Computed values

crystal; symmetry; case; method; remark; result; experiment
(10-10)-oriented LuTe surface; P63/mmc; film thickness 10.4 Å; DFT (PBEsol); -; average DOS within approximately ±0.2 eV of the Fermi level 0.557 states/eV per atom; -
(0001)-oriented trigonal Te surface; -; film thickness 6.0 Å; WC; -; calculated direct band gap 0.972 eV; bulk Te (P3221): band gap 0.33 eV
(1 1 0)-oriented Na3Bi surface; Fm-3m; film thickness 8.1 Å; DFT (PBE); -; electron work function 3.8 eV; -
(1 0 0)-oriented Pd2PtCo3O6 surface; C2/m; film thickness 4.9 Å; DFT (PBE); -; calculated band gap 0.0 eV; -
Ge2S3Se; -; 2D sheet; HSE06 hybrid DFT; doubtful; CBM depth below vacuum 5.7 eV; -
BaSrHf2O6; Cmmm; -; optB88-vdW; -; harmonic mean of the directional hole effective masses 1.248 mₑ; -
PtPd; I41/amd; -; rev-vdW-DF2; -; "average DOS within approximately ±0.2 eV of the Fermi level 1.977 states/eV per atom; average Fermi velocity 2.700 10⁵ m/s"; -
Sb4S3Te3; -; 2D sheet; DFT (PBE); -; "unit-cell edge length a 4.108 Å; b-axis lattice constant 7.220 Å; geometric thickness (center to center of the outermost atoms) 7.444 Å"; -